{"compound": "rhombohedral Cr1 K1 Se2", "space_group": "#166", "method": "r2SCAN", "electron effective mass m* [m_0]": 0.52}
{"compound": "tetragonal double perovskite Cs2AgAuCl6", "method": "r2SCAN+rVV10", "electron effective mass m* [m_0]": 0.40}
{"compound": "rhombohedral Mg5 Sb2 Te2", "space_group": "#166", "method": "r2SCAN", "electron effective mass m* [m_0]": 0.29}
{"compound": "tetragonal Bi1 I2 Li1 O1", "space_group": "#129", "method": "r2SCAN", "electron effective mass m* [m_0]": 0.31}
{"compound": "tetragonal Ba1 Mn2 Sb2", "space_group": "#139", "method": "r2SCAN", "electron effective mass m* [m_0]": 0.37}
{"compound": "monoclinic Ga2 In1 S1 Se2", "space_group": "#8", "method": "r2SCAN+rVV10", "electron effective mass m* [m_0]": 0.16}
{"compound": "orthorhombic I2 Sn1", "space_group": "#59", "method": "r2SCAN", "electron effective mass m* [m_0]": 0.24}
{"compound": "monoclinic B2 Lu1 O6 Sc1", "space_group": "#14", "method": "r2SCAN", "electron effective mass m* [m_0]": 2.57}
{"compound": "γ-In2S3", "space_group": "P-3m1", "method": "r2SCAN", "electron effective mass m* [m_0]": 0.32}
{"compound": "InSb2Se4Br", "space_group": "P3m1", "method": "r2SCAN+rVV10", "electron effective mass m* [m_0]": 0.19}
{"compound": "monoclinic O5 V2", "space_group": "#12", "method": "r2SCAN+rVV10", "electron effective mass m* [m_0]": 4.56}
{"compound": "titanite-type CaGe2O5", "space_group": "C2/c", "method": "r2SCAN", "electron effective mass m* [m_0]": 0.36}
{"compound": "orthorhombic Bi1 I3", "space_group": "#63", "method": "r2SCAN+D4", "electron effective mass m* [m_0]": 0.95}
{"compound": "orthorhombic Au1 Hg1 Rb1 Se2", "space_group": "#49", "method": "r2SCAN+rVV10", "electron effective mass m* [m_0]": 0.45}
{"compound": "demicheleite-(Br) (BiSBr)", "method": "r2SCAN+rVV10", "electron effective mass m* [m_0]": 0.50}
{"compound": "trigonal Hg1 I2", "space_group": "#164", "experiment": "Hg1 I2 (phase not stated): electron mass = 0.39 m_e (along c, polaron mass, at 5 K or lower, cyclotron resonance)", "method": "r2SCAN+D4", "electron effective mass m* [m_0]": 0.53}
{"compound": "rhombohedral Ni3 O6 Pb1", "space_group": "#146", "method": "r2SCAN+U", "electron effective mass m* [m_0]": 1.23}
{"compound": "monoclinic Cu1 La1 S1 Te1", "space_group": "#14", "method": "r2SCAN", "electron effective mass m* [m_0]": 0.47}
{"compound": "tetragonal Br5 In1 Sn2", "space_group": "#140", "method": "r2SCAN", "electron effective mass m* [m_0]": 0.51}
{"compound": "BaZnBe2O4", "space_group": "P-62c", "method": "r2SCAN", "electron effective mass m* [m_0]": 0.59}
{"compound": "titanite-type CaAlTaO5", "method": "r2SCAN", "electron effective mass m* [m_0]": 1.24}
{"compound": "orthorhombic Ga1 O4 Sb1", "space_group": "#18", "method": "r2SCAN", "electron effective mass m* [m_0]": 0.25}
{"compound": "orthorhombic Ag3 Au1 Se2", "space_group": "#67", "method": "r2SCAN", "electron effective mass m* [m_0]": 0.22}
{"compound": "orthorhombic N1 O1 P1 Th2", "space_group": "#38", "method": "r2SCAN", "electron effective mass m* [m_0]": 0.53}
{"compound": "tetragonal B2 C2 Ca1", "space_group": "#140", "method": "r2SCAN", "electron effective mass m* [m_0]": 0.62}
{"compound": "inverse spinel Mg2SnO4", "space_group": "Imma", "method": "r2SCAN", "electron effective mass m* [m_0]": 0.33}
{"compound": "tetragonal Ba2 Nb3 O10 Tl1", "space_group": "#123", "method": "r2SCAN", "electron effective mass m* [m_0]": 0.45}
{"compound": "PbBI5", "space_group": "P4/n", "method": "r2SCAN+rVV10", "electron effective mass m* [m_0]": 0.31}
{"compound": "B1 GaN", "experiment": "GaN (P63mc): electron mass = 0.22 m_e (300 K, experimental literature value)", "method": "r2SCAN+rVV10", "electron effective mass m* [m_0]": 0.25}
{"compound": "LiGaO2", "space_group": "I41/amd", "method": "r2SCAN", "electron effective mass m* [m_0]": 0.37}
{"compound": "NaSi2N3", "space_group": "Imm2", "method": "r2SCAN", "electron effective mass m* [m_0]": 0.62}
{"compound": "rhombohedral Ge1 In2 O6 Zn1", "space_group": "#146", "method": "r2SCAN", "electron effective mass m* [m_0]": 0.22}